DFT results

| Crystal | Space group | Case | Functional | Remark | Result | observed |
|---|---|---|---|---|---|---|
| TaNbP2 | Imm2 | -1% biaxial strain in the (010) plane | DFT-PBEsol | - | volume 15 Å³/atom | - |
| ordered Ge0.8125Si0.1875 | Cm, monoclinic | - | MACE-MPA-0 (machine-learned potential) | - | volume 23 Å³/atom | - |
| Bi1 I3 | - | freestanding sheet | DFT-PBE | - | lattice constant a 7.829 Å; mean distance to the nearest neighbour 3.120 Å; height between the outermost atoms 3.644 Å | - |
| Mo1 S2 Se2 W1 | P3m1, trigonal | -1.5% biaxial strain in the (0001) plane | GW (G0W0@PBE) | - | calculated band gap 1.2 eV | Mo1 S2 Se2 W1 (alloy, P63/mmc): optical gap = 1.74 eV (nanostructure, UV-Vis absorbance) |
| Cs4V2S5 | Cm | - | PET-OMat-S (machine-learned potential) | - | formation energy -0.9 eV/atom | - |
| B6 La1 | Pm-3m, cubic | +4.5% shear strain between [110] and [001] | DFT-PBE | - | density of states within about 0.2 eV of the Fermi level 0.140 states/eV per atom; energy relative to the unstrained cell 5.997 meV/atom; shear stress 4.067 GPa | - |
| Cr1 O6 Sr2 Ti1 | P4/mmm, tetragonal | - | MACE-MPA-0 (machine-learned potential) | - | bulk modulus 158 GPa | - |
| As2 Ba1 Co2 | I4/mmm, tetragonal | +4.5% biaxial strain in the (001) plane | LAK | - | density of states within about 0.2 eV of the Fermi level 0.557 states/eV per atom; spin polarisation near the Fermi level 22.26 %; largest spin moment on one atom 0.808 μB | - |
| C1 Ge3 Si2 Sn2 | R3m, rhombohedral | - | PET-MAD-S 1.6 (machine-learned potential) | - | bulk modulus 73 GPa | - |
| LiAgGa2S4 | I-42m | +1.2% biaxial strain in the (001) plane | PBEsol+D3 | doubtful: the differences between the cells may be largely numerical noise or rounding | mean electron effective mass 0.23 m_e | - |
| Ga1 Sb1 | - | - | DFT (LDA) | - | Vickers hardness (empirical estimate) 4.955 GPa; longitudinal speed of sound in a polycrystal 4.180 km/s; transverse speed of sound in a polycrystal 2.412 km/s; elastic Debye temperature 262.0 K | microindentation hardness = 4.48 GPa, longitudinal speed of sound = 4.26 km/s (298 K), transverse speed of sound = 2.52 km/s, Debye temperature = 274 K (zincblende, 200 K, calorimetric) |
| Mn2Sb2Te5 | P-3m1 | +0.75% uniaxial strain along [11-20] | PBE+D3(BJ) | - | volume 28 Å³/atom | - |